DFT results

Compound  Space group  Method  V/N [Å^3/atom]  observed
CuAgBrI  R3m  MACE-MPA-0 (machine-learned potential)  29.6  -
rock-salt lanthanum monotelluride  -  vdW-DF-cx  33.2  volume 32.91 Å³/atom (diffraction)